With HSE06@PBE, we obtain for NaGeI3 (R3m) a theoretical VBM–CBM gap of 1.45 eV.

With PBE+D3(BJ), we obtain for 6H-SiC (started as P63mc (form 2)) an average volume per atom of 10.3 Å3/atom. When SiC (P63mc) is measured, the volume is 10.36 Å³/atom (6-layer polytype, diffraction).

Calculations on In4Te2SeS (P3m1) (-3% biaxial strain in the (0001) plane) with PBE+D3(BJ) yield a lattice strain perpendicular to the (0001) planes of 1.897 %.

With DFT (PBEsol), we obtain for WMn3Co4P4 (Pm) a theoretical VBM–CBM gap of 0.00 eV.

Calculations on K2RbBiCl6 (Fm-3m) (at 3 GPa) with DFT (PBEsol) yield an average volume per atom of 32.5 Å3/atom.

Calculations on Sr2Fe2GeO7 (P21) with PBE+U yield an average volume per atom of 15.4 Å3/atom.

Calculations on Zr3SiO8 (C2/m) with rigid-ion Morse (force field) yield an average volume per atom of 11.6 Å3/atom.

Calculations on gray tin (Sn) with DFT (PBEsol) yield a polycrystalline Poisson's ratio ν (Hill average) of 0.279, a hardness (Vickers, empirical estimate) of 3.280 GPa, a longitudinal acoustic velocity (polycrystalline average) of 3.543 km s⁻¹, a vt (polycrystal) of 1.962 km s⁻¹ and a θD from the mean sound velocity of 199.0 K. As measured, it has a Debye temperature of 210 K (gray, calorimetric, low-temperature limit). As measured, Sn (I41/amd) has a Poisson's ratio of 0.36, a Knoop hardness of 7.2 kgf/mm² (polycrystal, 25 g load) and a transverse speed of sound of 1594 m/s (293 K). As measured, Sn (phase not stated) has a longitudinal speed of sound of 3.32 km/s (bulk (plate) velocity).

With DFT (PBEsol), we obtain for WP (P-6m2) a lattice parameter a of 3.214 Å, a length of lattice vector c of 3.192 Å, a crystal density of 12.49 g/cc and an average distance from each atom to its closest neighbor of 2.448 Å. In experiments on WP (Pnma), the density is 12.365 g/cm³ (X-ray).

Calculations on YAg (Cmcm) with PW91 yield a near-Fermi-level density of states (DOS, window half-width ≈ 0.2 eV) of 0.880 states/eV per atom and an avg. Fermi velocity vF of 3.315 10⁵ m/s.

With PET-OMat-S (machine-learned potential), we obtain for Fe5Co6Pt2Cu (P4mm) a K0 of 182 GPa.

Calculations on TiSiO4 (I-4) with DFT (PBEsol) (remark: doubtful) yield a directionally averaged hole effective mass (harmonic mean) of 1.624 mₑ.

Calculations on YSc2InN4 (R-3m) (-3.6% uniaxial strain along [0001]) with DFT (PBEsol) yield a softest optical mode frequency at q = 0 (negative if unstable) of 106.2 cm^-1, a relative permittivity εr (electronic contribution, averaged over directions) of 10.12 and a zero-frequency electronic refractive index (directional average) of 3.182.

With DFT (PBEsol), we obtain for Ge5SiN8 (I-4) (-0.5% biaxial strain in the (001) plane) an electron band mass of 0.25 mₑ.

With DFT (PBEsol), we obtain for β-NaFeO2-type ZnGeN2 an electron band mass of 0.18 mₑ.

Calculations on TaZrSi2 (R-3m) (+2% biaxial strain in the (0001) plane, other dimensions held) with DFT (PBEsol) (remark: doubtful) yield an avg. Fermi velocity vF of 5.194 10⁵ m/s.

With DFT (PBE), we obtain for RhAgCu4 (Cm) an average volume per atom of 13.4 Å3/atom.

With PET-OMat-S (machine-learned potential), we obtain for PbSi5C6 (P3m1) a formation energy from the elements of 0.18 eV atom⁻¹.

With DFT-LDA, we obtain for WTiO4 (Cmmm) (+1.2% uniaxial strain along [100]) an average volume per atom of 10.6 Å3/atom.

Calculations on InAsNi2O6 (R3) with CHGNet 0.3.0 (machine-learned potential) yield a Hill shear modulus of 49.22 GPa, a Young's modulus (Voigt–Reuss–Hill average) of 131.4 GPa, an elastic modulus C11 of 211.5 GPa, an elastic modulus C12 of 112.9 GPa, an elastic modulus C13 of 91.41 GPa and an elastic modulus C33 of 185.8 GPa.

Calculations on a 2D form of TlBr (+1.6% biaxial strain in its plane) with DFT (PBE) yield a softest optical mode frequency at q = 0 (negative if unstable) of 23.24 cm^-1.

Calculations on BaCo3Tl2Pb4 (Cmcm) with DFT (PBE) yield a lattice parameter a of 8.425 Å, a b-axis length of 26.47 Å and a length of lattice vector c of 4.400 Å.

Calculations on α-alane (AlH3) with DFT-LDA yield a K0 of 40 GPa. Measurements on it find a bulk modulus of 47.9 GPa (298 K, DAC XRD compression).

Calculations on R8 Si with DFT (PBE) yield a ΔE vs. the cubic diamond phase of 159.9 meV per atom.